Compound & Symmetry & Case & Method & Remark & Result & expt. \\
\hline
rock-salt YN & - & +1.12% shear strain between [001] and [110] & TASK & - & computed E$_{g}$ (direct) 1.457 eV & unstrained YN (Fm-3m): smallest direct gap 1.45 eV (powder, optical absorption edge) \\
HfO2 & P42/nmc & - & PBEsol+SOC & - & computed E$_{g}$ (direct) 4.649 eV & HfO2 (phase not stated): smallest direct gap 5.9 eV \\
NbOBrI$_{2}$ & C2/m & - & HSE06+D3 & - & computed E$_{g}$ (direct) 1.512 eV & - \\
C$_{12}$H$_{9}$NOS$_{2}$ & P2$_{1}$/c & at 2 GPa & r2SCAN+D3(BJ) & - & computed E$_{g}$ (direct) 2.600 eV & - \\
CuTeAsSe & R3m & - & LDA & - & computed E$_{g}$ (direct) 0.563 eV & - \\
SrNiO$_{3}$ & P6$_{3}$mc & -0.75% biaxial strain in the (11-20) plane & HSE06 & - & computed E$_{g}$ (direct) 3.236 eV; energy relative to the unstrained structure 1.043 meV atom⁻¹; mean in-plane stress (negative in compression) -1.618 GPa & - \\
C$_{6}$H$_{4}$F$_{4}$Br$_{2}$N$_{2}$ & P$\bar{1}$ & - & rVV10 & - & computed E$_{g}$ (direct) 3.176 eV & - \\
ε-FeSi & P213 & +1.5% uniaxial strain along [110] & HSE06 & - & computed E$_{g}$ (direct) 1.517 eV; energy relative to the unstrained structure 3.170 meV atom⁻¹; σ$_{uniaxial}$ (tensile > 0) 6.537 GPa & unstrained FeSi (cubic FeSi (B20), P213): smallest direct gap 0.07 eV (single crystal, 7 K, spectroscopic ellipsometry) \\
InGeTe$_{3}$ & R$\bar{3}$ & -1.5% biaxial strain in the (0001) plane & HSE06+D3 & - & computed E$_{g}$ (direct) 1.202 eV; energy relative to the unstrained structure 4.815 meV atom⁻¹; mean in-plane stress (negative in compression) -1.534 GPa & - \\
C$_{7}$H$_{6}$N$_{2}$O$_{8}$ & C2 & - & rVV10 & - & computed E$_{g}$ (direct) 2.294 eV & - \\
In$_{4}$Al$_{2}$NAs$_{5}$ & P3m1 & at 4.5 GPa & TASK & doubtful: the gap is so narrow that the bands may be crossed or inverted & computed E$_{g}$ (direct) 0.065 eV & - \\
Cd$_{2}$HgS$_{2}$Te & Imm2 & - & HSE06 & - & computed E$_{g}$ (direct) 0.949 eV & - \\
K$_{2}$BaTa$_{2}$O$_{7}$ & I4/mmm & - & HSE06 & - & computed E$_{g}$ (direct) 3.940 eV; hole effective mass m$_{h}$* harmonically averaged over directions 1.637 m0 & - \\
KAlBiH & P3m1 & - & r2SCAN+D3(BJ) & - & computed E$_{g}$ (direct) 1.236 eV & - \\
ZnN3 & P21/c & on the lattice of HgN3 & revM06 & doubtful: a control may not isolate what it is meant to, or may not be quite as described & computed E$_{g}$ (direct) 4.915 eV & - \\
ordered Sn$_{0.5}$Ge$_{0.5}$O$_{2}$ & Cmmm & -2.4% biaxial strain in the (100) plane & PBEsol & - & computed E$_{g}$ (direct) 1.362 eV & - \\